According to PBE, FeAl in Pm-3m (+2.4% biaxial strain in the (001) plane, other dimensions held) (remark: without LO-TO splitting) has a highest Γ-point phonon frequency of 320 cm^-1.
According to r2SCAN, Al6 Nb1 Ta1 in C2/m, No. 12 (+1.6% axial strain in the [001] direction) has a V/N of 16 A^3/atom.
At the r2SCAN level, Bi1 Fe1 Mn1 in P-62m, No. 189 shows a V/N of 19 A^3/atom.
According to PBEsol, Ag1 Cr1 Mn3 O8 in C2/m, No. 12 has a V/N of 12 A^3/atom.
In experiments on CdSe (P63mc), the C33 is 84.3 GPa, the C44 is 13.4 GPa, the Poisson's ratio is 0.37, the longitudinal speed of sound is 3.86 km/s (300 K), the transverse speed of sound is 1.622 km/s (polycrystal, 295 K, ultrasonic pulse-echo) and the Debye temperature is 181 K. According to PBEsol, wurtzite CdSe in P63mc has a C33 of 83.79 GPa, a C44 of 13.03 GPa, a Hill-averaged Poisson ratio of 0.369, a v_L (polycrystal) of 3.588 km s⁻¹, a transverse sound velocity v_t of the polycrystalline aggregate of 1.635 km s⁻¹ and a Debye temperature Θ_D from the average sound velocity of 180.6 K.
At the PET-MAD-S 1.6 (machine-learned potential) level, C2 Nb1 Si1 in P63mc, No. 186 shows a V/N of 12 A^3/atom.
At the SCAN level, ScAlO3 in R3c (-1% uniaxial strain along [1-100]) shows a directionally averaged hole effective mass (harmonic mean) of 1.139 m_e.
At the r2SCAN level, Mo3 S4 Se4 Ta1 in P3m1, No. 156 shows a mean density of states in a window of roughly ±0.4 eV centred on E_F of 0.184 states/eV per atom.